Calculated properties

Cd4MgS4Te (space group I-4m2); AM05+U; electron band mass 0.12 m0
rhombohedral Mg3Sc2 (space group R-3m, No. 166); r2SCAN meta-GGA; lowest zone-center optical phonon frequency (negative if imaginary) 62.61 cm⁻¹
Ga2N (space group R-3m); HSE06 hybrid DFT; atomic volume 12.5 Å^3/atom
orthorhombic Be2SnZn2Se5 (space group Imm2, No. 44); GGA-PBEsol; lowest zone-center optical phonon frequency (negative if imaginary) 14.58 cm⁻¹
tetragonal YScSn (space group P4/nmm, No. 129); HSEsol (remark: without LO-TO splitting); highest optical phonon frequency at Γ 250 cm⁻¹
orthorhombic GeClBr (space group Pmn2_1, No. 31); HSE06 hybrid DFT; calculated band gap 2.84 eV
tetragonal Cd3SnTe4 (space group I-42m, No. 121), cell parameters taken from Zn3SnTe4; DFT-LDA; calculated band gap 0.27 eV
monoclinic La2SbSe (space group C2/m, No. 12); r2SCAN meta-GGA; density of electronic states g(E) within roughly 0.4 eV on either side of the Fermi level 0.451 states/eV per atom
orthorhombic PbSbO2Br (space group Cmcm, No. 63); GGA-PBEsol; atomic volume 19.4 Å^3/atom
monoclinic GaAlInB2N5 (space group Cm, No. 8); GGA-PBEsol; lowest zone-center optical phonon frequency (negative if imaginary) 116.3 cm⁻¹; ⟨ε∞⟩ 5.960; long-wavelength index of refraction (isotropic average) 2.441
hexagonal SiC (space group P-6m2, No. 187), ε_[11-20] = -0.5%, uniaxial; DFT-LDA; energy difference ΔE with respect to the unstrained lattice 0.502 meV/atom; uniaxial stress (tension positive) -2.424 GPa
CoGe2 (space group Fm-3m); PET-OMat-S (machine-learned potential); E − E(I4/mcm) -6.32 meV/atom
tetragonal Hg4CdS3Se2 (space group I4mm, No. 107); optB88-vdW (remark: doubtful: it includes the strain energy of another functional's geometry); heat of formation -0.16 eV per atom
trigonal HfWTiN3 (space group P-3m1, No. 164); HSE06 hybrid DFT; atomic volume 10.2 Å^3/atom
chalcopyrite CuAlSe2, ε_[110] = +1.5%, uniaxial; LC-ωPBE (remark: without LO-TO splitting); highest optical phonon frequency at Γ 389 cm⁻¹
rhombohedral CrMo4 (space group R-3m, No. 166); DFT-LDA; density of electronic states g(E) within roughly 0.2 eV on either side of the Fermi level 0.697 states/eV per atom
orthorhombic AsN2F5 (space group Immm, No. 71); rVV10; lowest zone-center optical phonon frequency (negative if imaginary) -129.2 cm⁻¹
Ti3Rh (space group Pm-3n); GGA-PBEsol (remark: doubtful: the cell is unstable against strain in DFT); single-crystal elastic constant C11 183.2 GPa; single-crystal elastic constant C12 151.8 GPa; single-crystal elastic constant C44 -16.39 GPa
BaAl2Se2Te2 (space group Cccm), +2% uniaxial strain along [100]; GGA-PBEsol (remark: without LO-TO splitting); highest optical phonon frequency at Γ 386 cm⁻¹
WAs2 (space group P63/mmc); HSE06 hybrid DFT; calculated band gap 0.00 eV
cubic Y2ZnIn (space group Fm-3m, No. 225); r²SCAN+SOC; atomic volume 24.7 Å^3/atom
Rb2MgICl3 (space group Immm); r²SCAN+D3(BJ)-ATM; ⟨ε∞⟩ 2.608; long-wavelength index of refraction (isotropic average) 1.615
orthorhombic YGa (space group Cmcm, No. 63); MACE-MPA-0 (machine-learned potential); atomic volume 24.1 Å^3/atom; vs experimental value: volume 23.79 Å³/atom (diffraction)
InVSe2 (space group P-6m2), +1.5% shear strain between [0001] and [1-100]; r2SCAN meta-GGA; mean distance to the closest neighbouring atom 2.594 Å; shortest bond length from Se to its first coordination sphere 2.468 Å; longest Se–neighbour distance in the first coordination sphere 2.471 Å